SevenNet-l3i5 (machine-learned potential) run on Ag₂In₃ in P3̄m1, #164, neutral In vacancy (11-fold site), In-rich limit, 30-atom supercell finished: energy of formation = 0.39 eV
PBE+D3(BJ) run on As₂Te₃ in C2/m, #12, Ge substituting for As (next to 6 Te), substitution level 1/12 finished: energy of substitution = 0.05 eV
PBEsol run on Cd₂Mg₅Se₇ in Immm, #71 finished: E_f = -1.02 eV per atom
SevenNet-l3i5+D3(BJ) (machine-learned potential) run on BiLuOS₂ in P4/nmm, #129, 2D form, 1L finished: cleavage energy = 0.73 J/m²
PBE run on Cd₂MgTe₄Zn in Cm, #8, (010) facet, thickness t = 4.6 Å finished: EA = 3.33 eV
PBE run on ordered Ga₀.₅Al₀.₅N in R3m, #160, Pb substituting for Ga, substitution level 1/7 finished: calculated widest band gap in the vicinity of the Fermi level = 1.290 eV, calculated ε(lowest unoccupied) − ε(highest occupied) = 0.000 eV
SevenNet-l3i5+D3(BJ) (machine-learned potential) run on CdMg₄O₆Zn in Pm, #6 finished: transverse sound velocity vt of the polycrystalline aggregate = 4.011 km s⁻¹, Debye temperature derived from elastic moduli = 614.9 K
HSE06 run on ordered Hf₀.₅Ti₀.₅O₂ in P2₁/m, #11, (010) facet, thickness t = 5.5 Å finished: calculated band gap Eg = 5.30 eV; vs experiment: Hf0.5Ti0.5O2 (orthorhombic, Pbcn): optical gap 3.42 eV (film, annealed, indirect allowed transition, XPS Hf:Ti 0.38:0.62, optical absorption)
GLLB-SC run on wurtzite InP in P6₃mc, #186, (112̄0) facet, thickness t = 8.4 Å finished: calculated band gap Eg = 2.73 eV; vs experiment: InP (P63mc): band gap 1.42 eV (nanostructure, 300 K, photoluminescence)
LDA run on O₄PdW in Cmmm, #65, 2D form, 1L (remark: doubtful) finished: density of states within about 0.2 eV of the Fermi energy = 0.253 states/eV per atom
PBEsol run on CuSbSr in P6₃/mmc, #194, (112̄0) facet, thickness t = 6.7 Å finished: EA = 3.57 eV
PBEsol run on ordered Hf₀.₅Ti₀.₅Si in Pmn2₁, #31, (100) facet, thickness t = 3.7 Å finished: calculated band gap Eg = 0.00 eV
r2SCAN run on YSn3 in Pm-3m, (111) surface, 10.6 Å film finished: workfunction = 3.87 eV
PBEsol+D3 run on GeMgN₂ in P3m1, #156, (112̄0) facet, thickness t = 9.6 Å finished: calculated band gap Eg = 0.74 eV; vs experiment: GeMgN2 (Pna21): band gap 4.28 eV (film, optical transmittance)
PBE run on PtSn₂Zn in P3̄m1, #164 finished: C13 = 44.80 GPa, C33 = 151.2 GPa, C44 = 28.72 GPa
PBE+rVV10L run on 1T-Se₂Ti in P3̄m1, #164, 2D form, thickness of 2 layers finished: density of states within about 0.2 eV of the Fermi energy = 0.287 states/eV per atom
PBEsol run on AsBr₂KSn₂ in P6̄m2, #187, neutral Br vacancy, supercell size: 24 atoms, reference: pure elements (remark: doubtful) finished: energy of formation = 2.27 eV
rVV10 run on In₂S₂Se in C2, #5, (100) facet, thickness t = 9.9 Å finished: calculated minimum direct band gap = 0.858 eV
PBE run on fluorite SrF2 in Fm-3m, (110) surface, 10.0 Å film finished: ionization potential = 5.95 eV; vs experiment: SrF2 (Fm-3m): ionisation energy 10.96 eV (printed as work function, Fermi energy plus half the gap)
HSEsol run on 1T-Se₂Sn, 2D form, 1L finished: ionization potential = 6.54 eV
PBEsol run on CuNiS₂Se₂ in P2/m, #10 finished: bulk modulus = 98 GPa
r2SCAN run on HfO2 in Pbca, P substituting for O (4-fold site), 1 in 32 finished: cell parameter a = 5.212 angstrom, unit-cell parameter b = 5.393 angstrom, unit-cell parameter c = 10.16 angstrom, doped-site bond distance d_avg, averaged over the 4 nearest neighbours = 2.471 angstrom, atomic volume change ΔΩ/Ω0 = 3.017 %
PBEsol run on C₂Nb₆O₃Si in C2, #5 finished: bulk modulus = 251 GPa
PET-OMat-S (machine-learned potential) run on In₂Ni in I4/mcm, #140 finished: average volume per atom = 19.0 A^3/atom